Computed values

With r2SCAN, we obtain for the Ba2Ni2Cu (0001) surface (P63mc, no. 186) (NM calculation) a specific surface energy of 0.25 J/m^2.
Calculations on KNbO2 (P63/mmc, no. 194) (temperature: 300) with r2SCAN yield a r2SCAN-BTE phonon thermal conductivity at room temperature, maximised over all directions of 36.11 W/(m K), an isotopically pure average lattice thermal conductivity at room temperature (r2SCAN, BTE) of 27.94 W/(m K), a four-phonon scattering rate of heat-carrying phonons normalized to their total rate at room temperature (Boltzmann equation, r2SCAN functional) of 10.4 %, a κ-weighted median phonon MFP (r2SCAN, BTE, 300 K) of 31.1 nm, a lattice thermal conductivity κa at room temperature from r2SCAN BTE calculations of 36.11 W/(m K) and a component of the lattice thermal conductivity tensor along b at room temperature (DFT-r2SCAN, BTE) of 36.11 W/(m K).
Calculations on Ga3AsS3 (Cm, no. 8) with r²SCAN+rVV10 yield a volumetric mass density of 4.20 g/cm^3, a signed distance to the hull of all other phases (positive above) of 25 meV/atom and an atomization energy per atom of 3.74 eV per atom.
With r2SCAN, we obtain for MgGa11Nb3O24 (Cm, no. 8) (remark: without LO-TO splitting) a maximum zone-center phonon frequency (no LO-TO splitting) of 828 cm⁻¹.
Calculations on BaNdMgTaO6 (P21, no. 4) with r2SCAN yield a volumetric mass density of 7.43 g/cm^3 and a signed distance to the hull of all other phases (positive above) of 15 meV/atom.
Calculations on NH4LiSeO4 (Pna21, no. 33) with r2SCAN yield a shear modulus of 12 GPa and a modulus of elasticity of 31 GPa.
Calculations on CaMgSi4 (Immm) with r2SCAN yield a bulk elastic modulus of 62 GPa.
Calculations on the NdNi2Sb2 (103) surface (I4/mmm, no. 139) (NM calculation) with r2SCAN yield a specific surface energy of 0.51 J/m^2.
Calculations on AgCuB2Se4 (P2221, no. 17) with r2SCAN yield a total magnetic moment per atom of 0.00 Bohr magnetons per atom.
With phonons at Γ and the response to a field (r²SCAN), we obtain for orthorhombic ZnAs (temperature: 300, bands: hse06, carriers: electrons, doping: 19) a total (electronic + ionic) dielectric constant passed to AMSET of 23.0 and an effective polar optical phonon energy of 20 meV.
With r2SCAN, we obtain for YMgIn3SnN6 (P21, no. 4) a shear modulus of 51 GPa and a modulus of elasticity of 135 GPa.
Calculations on Ba3Pd2S (Pmmn, no. 59) with r2SCAN yield a computed electronic band gap of 0.00 eV.
With G0W0@PBEsol, we obtain for Nb2O3F3 (R-3m) (start: PBEsol) a quasiparticle residue ZF at the Fermi surface in G₀W₀ starting from PBEsol of 0.59, a G0W0/PBEsol relative band narrowing at EF of 10 % and a G0W0 occupied bandwidth (PBEsol starting point) of 0.46 eV.
With r2SCAN, we obtain for Pt3HfO8 (P2/m, no. 10) a bulk elastic modulus of 135 GPa.
With r²SCAN+rVV10, we obtain for the (010) surface of K2Cu3Se3 (Cmc21) a vacuum work function of 4.18 eV.
With HSE06, we obtain for ZnSb2O6 (P-31m, no. 162) a computed electronic band gap of 3.47 eV. In experiments on ZnSb2O6 (tri-rutile, P42/mnm), the band gap is 3.38 eV (single crystal, optical absorption).
With r2SCAN, we obtain for Mg2BC (P63/mmc) (spin-orbit: if heavy) an electrical resistivity due to phonon scattering at room temperature in the direction of highest conductivity (r²SCAN plus any spin-orbit coupling correction) of 8.85 μΩ-cm, a r2SCAN electrical resistivity anisotropy ratio (max/min, including any SOC correction) of 1.51, a r2SCAN Ziman electron-phonon resistivity at 77 K, SOC-corrected where applicable of 0.93 μΩ-cm, a relative increase in electron-phonon resistivity with temperature at room temperature in r²SCAN (spin-orbit correction included, if any) of 0.456 % per K, a Drude relaxation time at room temperature (r2SCAN, with any spin-orbit correction) of 7.5 fs and a plasma frequency (r2SCAN, with any SOC correction) of 8.11 eV.
Calculations on Zn4Sn3O10 (C2/m, no. 12) with r2SCAN yield a shear modulus of 58 GPa and a modulus of elasticity of 154 GPa.
With r2SCAN, we obtain for the ordered Hf0.5Ti1.5NbMo (01-18) surface (R3m, no. 160) a specific surface energy of 2.22 J/m^2.
With r2SCAN, we obtain for InSnO2 (I4mm, no. 107) an optical transmission window width above the lowest-energy plasmon of 0.00 eV, a hyperbolic bandwidth of 0.74 eV, a C* of 14, a perceptual lightness L* of 40, a CIELAB a* of 3 and a b* component in CIE L*a*b* color space of -13.
Calculations on Sr3Nb4O8Te (P21/m, no. 11) with r2SCAN yield a cell volume per atom of 15.7 A^3/atom.
Calculations on MnRuAl3 (I4mm) with r2SCAN yield a computed electronic band gap of 0.00 eV.
Calculations on Nb2SiC (P63/mmc) (spin-orbit: if heavy) with r2SCAN yield a line resistivity at 8 nm linewidth and 300 K (square cross-section, r2SCAN with any spin-orbit coupling correction) of 26.9 μΩ-cm.
With r2SCAN, we obtain for Ca2HgGe (Fm-3m, no. 225) an E_f of -0.67 eV per atom.